{"formula": "LaRu3B2", "sg": "P6/mmm", "case": "C substituting for B, 1 in 12", "xc": "GGA-PBE", "unit-cell edge length a [Å]": 5.606, "unit cell dimension c [Å]": 3.013, "mean dopant-site bond length (CN = 6) [Å]": 2.155, "change in cell volume per atom [%]": -0.354}
{"formula": "trigonal Ga₂In₂Se₃Te", "sg": "P3m1", "case": "substitutional chlorine on the selenium site (site 2 of 3), doped with 8.33% chlorine", "xc": "r²SCAN+D3(BJ)", "unit-cell edge length a [Å]": 3.974, "unit cell dimension c [Å]": 16.70, "mean dopant-site bond length (CN = 3) [Å]": 2.703, "change in cell volume per atom [%]": -0.007}
{"formula": "rhombohedral CdSnPBi", "sg": "R3m", "xc": "GGA-PBE", "volume [A^3/atom]": 32.5}
{"formula": "HfSSe", "case": "substitutional bismuth on the hafnium site in a sheet, doped with 14.3% bismuth", "xc": "GGA-PBE", "remark": "doubtful: the moment doesn't fit the electron count, so bands are partly filled on this k-mesh", "M_tot per cell [Bohr magnetons]": 0.541, "largest local magnetic moment (spin contribution) [Bohr magnetons]": 0.043}
{"formula": "InTeI", "case": "substitutional antimony on the tellurium site in a sheet, doped with 25% antimony", "xc": "GGA-PBE", "unit-cell edge length a [Å]": 7.695, "separation of the outermost nuclei along the surface normal [Å]": 4.905, "mean dopant-site bond length (CN = 3) [Å]": 2.940, "areal strain based on area per atom [%]": -1.026}
{"formula": "monoclinic AuCdP₃", "sg": "C2/m", "xc": "SevenNet-l3i5 (machine-learned potential)", "volume [A^3/atom]": 20.6}
{"formula": "tetragonal Pt₅NiFe₂", "sg": "I4/mmm", "xc": "GGA-PBEsol", "enthalpy of formation [eV atom⁻¹]": -0.19}
{"formula": "(101̄0) rhombohedral ZnMgO₂ surface", "sg": "R3̄m", "case": "5.3 Å thick", "xc": "HSE06@PBE", "calculated min. direct gap [eV]": 2.667, "observed": "ZnMgO2 (alloy, P63mc): band gap = 4.5 eV (film)"}